DFT results

Ru3Co2Rh3 (Pmm2) by SCAN+rVV10 → net magnetic moment 0.57 μB per atom
bismuth nickelate (R3m) by optB88-vdW → net magnetic moment 0.05 μB per atom
VCu3 (Pm-3m) by HSE06 → net magnetic moment 0.98 μB per atom
C12H24MnN6O2S4 (P21/c), under an applied pressure of 4 GPa by optB88-vdW+U → net magnetic moment 0.10 μB per atom
MgFeSn2O6 (R3) by optB86b-vdW → net magnetic moment 0.41 μB per atom
PuCo2Si2 (Fmmm) by HSE06 → net magnetic moment 0.00 μB per atom
manganese distannide (I4/mcm), [001] axis strained uniaxially by +0.8% by v2-sregTM → net magnetic moment 0.72 μB per atom
A-site-ordered perovskite YCr4Cu3O12 by rMS-RPBEl (remark: doubtful) → net magnetic moment 0.30 μB per atom
CrCl6 (P-31m), in the MoCl6 lattice by LDA → net magnetic moment 0.01 μB per atom
nickel phosphorus trisulfide (C2/m), +3% strain along the [100] axis, no transverse cell relaxation by HSEsol → net magnetic moment 0.00 μB per atom
CsKMoOF5 (Imm2), under biaxial strain of +2% in the (010) plane, other dimensions fixed by HSE06 → net magnetic moment 0.11 μB per atom
UAsTe (P4/nmm), (001) biaxial strain, ε = +3% by AM05+SOC → net magnetic moment 0.56 μB per atom [measured: unstrained UAsTe (I4/mmm): saturation moment per atom 0.43 μB (magnetization)]
Co2Ga2S5 (P63/mmc) by rev-vdW-DF2 → net magnetic moment 0.17 μB per atom
monoclinic Cr5Te8 by LDA → net magnetic moment 1.10 μB per atom [measured: CrTe1.6 (alloy, C2/m): saturation moment per atom 0.9231 μB (saturation magnetization)]
Ta2Fe3Ni (R-3m), 120° magnetically ordered state by PBEsol → net magnetic moment 0.00 μB per atom
CrIr3 (P63/mmc), +2.25% strain along the [0001] axis, no transverse cell relaxation by r2SCAN → net magnetic moment 0.25 μB per atom
LiLu2RuO6 (C2/m) by AK13 → net magnetic moment 0.30 μB per atom
NaCo3O2F6 (P21/c) by PBE+U → net magnetic moment 0.00 μB per atom
Co2Pd2Cu3 (Imm2), [100] axis strained uniaxially by -1% by PBEsol → net magnetic moment 0.57 μB per atom
Lu4Sc2CoO12 (P1) by HSE06 → net magnetic moment 0.16 μB per atom
ZrCrSi4C6 (Pmm2), [001] axis strained uniaxially by -1% by r2SCAN-L → net magnetic moment 0.15 μB per atom
PdMn (P4/mmm) by r2SCAN → net magnetic moment 0.00 μB per atom
MnHgF2 (C2/m), (001) biaxial strain, ε = +1% by PBEsol → net magnetic moment 0.00 μB per atom
VRu4Ge3 (I4/mmm) by LDA → net magnetic moment 0.09 μB per atom
Ni3Fe2Co2 (Imm2) by PBEsol → net magnetic moment 1.45 μB per atom
ZrTaFe2Ir2Ga2 (P-4m2) by PBEsol → net magnetic moment 0.13 μB per atom
Cu3Au-type PtNi3, AFM, alternating (111) planes by vdW-DF-cx → net magnetic moment 0.00 μB per atom [measured: PtNi3 (Cu3Au type (L1_2), ordered, Pm-3m): saturation moment per atom 0.38 μB (annealed, ordered; extrapolated to 0 K)]
MnPdO4 (C2/m) by rev-vdW-DF2 → net magnetic moment 0.50 μB per atom
Sc4ZrFe5 (P4/mmm), under an applied pressure of 6 GPa by WC → net magnetic moment 0.38 μB per atom
gamma′-trinickel aluminide by BEEF-vdW → net magnetic moment 0.18 μB per atom [measured: saturation moment per atom 0.0563 μB (magnetization measurement)]
Ni2GeO4 (Fd-3m), at 5 GPa by AM05 → net magnetic moment 0.57 μB per atom
nickel(II) oxide (R-3m), +1.5% strain along the [1-100] axis, no transverse cell relaxation by RS-DDH → net magnetic moment 0.00 μB per atom